Calculated properties

- Fe<sub>2</sub>CaSi<sub>2</sub> [I4/mmm, tetragonal]: r²SCAN volume per atom 15.8 Å³/atom
- manganese(II) oxide [I-4m2, tetragonal]: HSE ΔE<sub>f</sub> -1.92 eV per atom; vs experiment: MnO (cubic, Fm-3m): formation enthalpy -2 eV/atom (298 K)
- LaYCo2C2 [P42/mcm]: r²SCAN ΔE<sub>f</sub> -0.26 eV per atom
- Fe<sub>7</sub>Mo<sub>2</sub>Ti<sub>4</sub> [R-3m, rhombohedral], (20-25) surface: r²SCAN specific surface energy 2.70 J/m^2
- Lu5ZrMnCo9Si2 [P3m1]: r²SCAN maximum on-site magnetic moment 2.75 μ_B, saturation magnetic polarisation J<sub>s</sub> 0.42 T, absolute value of the spin polarization at E<sub>F</sub> 0.00 %, E(lowest non-FM order) − E(FM) 9 meV per magnetic atom
- Pd<sub>5</sub>CoSi<sub>2</sub> [Pmn2<sub>1</sub>, orthorhombic], (100) surface: r²SCAN E<sub>vac</sub> − E<sub>F</sub> 4.31 eV
- AlPtCe [Imm2, orthorhombic]: r²SCAN volume per atom 21.1 Å³/atom; vs experiment: AlPtCe (Pnma): volume 20.89 Å³/atom (diffraction)
- Ti<sub>2</sub>GaSbO<sub>8</sub> [Immm, orthorhombic], (100) surface: r²SCAN specific surface energy 0.88 J/m^2
- Ru<sub>2</sub>SrO<sub>6</sub> [Pnma, orthorhombic]: r²SCAN volume per atom 12.3 Å³/atom
- Ag2HfIrO5 [Cmc21]: r²SCAN (remark: the magnetic order is undecided) total magnetic moment per atom 0.00 μB per atom
- SnBi<sub>2</sub>CaO<sub>8</sub> [P2, monoclinic]: r²SCAN volume per atom 13.2 Å³/atom
- Nb<sub>4</sub>Gd<sub>3</sub>O<sub>3</sub> [Cm, monoclinic]: r²SCAN volume per atom 18.0 Å³/atom
- Bi<sub>2</sub>CdMg<sub>2</sub> [P-3m1, trigonal]: r2SCAN+rVV10 total magnetic moment per atom 0.00 μB per atom
- CrBaO<sub>3</sub> [P4/mbm, tetragonal]: a test of r2SCAN's magnetic order (no splitting calculated) (remark: not an altermagnet) mean AM spin splitting at the HSE06 level 0.000 eV
- Pd<sub>2</sub>V [C2/c, monoclinic]: r²SCAN calculated band gap 0.00 eV
- AgBF<sub>5</sub> [P4/n, tetragonal]: HSE calculated band gap 2.79 eV